According to PBE0, monoclinic ordered K₀.₅Na₀.₅N₃ (P2/m) has a cell volume per atom of 17.1 Å³ per atom.
At the r2SCAN+U+rVV10 level, monoclinic Fe₂K₃Br₂Cl₇ (C2) shows a cell volume per atom of 26.0 Å³ per atom.
At the r²SCAN level, rhombohedral Ta₄EuC₃N₂ (R3̄m) shows a cell volume per atom of 11.8 Å³ per atom.
At the r2SCAN+rVV10 level, rhombohedral Na₂GeTeO₆ (R3) shows a cell volume per atom of 11.8 Å³ per atom. When Na2GeTeO6 (P-31c) is measured, the volume is 11.96 Å³/atom (diffraction).